compound & symmetry & case & experiment & theory & remark & enthalpy of formation [eV/atom] \\
\hline
Hf$_5$TiNi$_4$Zn$_2$ & I4/mmm & - & - & PBEsol & - & -0.32 \\
Ta4WSe10 & Cm & sheet, 1 layer & - & rVV10 & - & -0.58 \\
Hf$_2$NbSb & P4/mmm & - & - & PBEsol & - & -0.37 \\
MgZr4Cu & P4/mmm & - & - & r2SCAN & - & -0.07 \\
As$_3$Se$_4$ & R$\bar{3}$m & - & - & HSE06+D3(BJ) & doubtful: it includes the strain energy of another functional's geometry & 0.02 \\
Ti$_6$SnSb$_2$ & P$\bar{6}$2m & - & - & r2SCAN & - & -0.43 \\
Hf$_2$IrSi$_2$ & Immm & - & - & TM & doubtful: it includes the strain energy of another functional's geometry & -1.05 \\
Al$_2$AsBi & I$\bar{4}$2d & - & - & PBEsol & - & -0.14 \\
Sc$_5$ZrN$_6$ & C2/m & - & - & MACE-MPA-0 (machine-learned potential) & - & -1.97 \\
Y$_8$O$_3$N$_3$ & C222 & - & - & TM & doubtful: it includes the strain energy of another functional's geometry & -2.06 \\
Ag$_5$Au$_3$ & Pmm2 & - & - & MACE-MPA-0 (machine-learned potential) & - & -0.03 \\
Cu4SnPb7 & P-43m & - & - & PBEsol & - & 0.16 \\
hexagonal LuH$_3$ & - & - & - & r2SCAN+SOC & - & -0.69 \\
Hf$_2$TaGe$_6$ & C222 & - & - & PBEsol & - & -0.47 \\
MoTe2 & P21/m & - & formation enthalpy -84 kJ/mol (powder, 298.15 K, quoted from O'Hare and Hope) & HSE06+D3(BJ) & - & -0.31 \\
CdSbI & P2$_1$/m & 2D sheet, 1 layer & - & SevenNet-l3i5+D3(BJ) (machine-learned potential) & - & -0.32 \\
Rh$_5$CuAl$_6$ & Immm & - & - & PBEsol & - & -0.93 \\
Co$_2$NiPtCu$_6$ & Pm & - & - & r2SCAN+rVV10 & doubtful: it includes the strain energy of another functional's geometry & 0.02 \\
Y$_2$CI$_2$ & R$\bar{3}$m & 2D sheet, 1 layer & - & rSCAN & doubtful: it includes the strain energy of another functional's geometry & -1.30 \\
Zn4Se5O3 & P-43m & - & - & PBEsol & - & 0.10 \\
CoNi$_2$RuCu$_3$ & Imm2 & - & - & PET-OMat-S (machine-learned potential) & - & 0.17 \\
triclinic ordered ReS0.5Se0.5Te & P-1, #2 & - & - & MACE-MPA-0+D3(BJ) (machine-learned potential) & - & -0.33 \\
Ag$_7$In$_3$ & C2/m & - & - & SevenNet-l3i5 (machine-learned potential) & - & -0.04 \\
BaIrGa$_2$ & P6$_3$/mmc & - & - & r2SCAN & - & -0.58 \\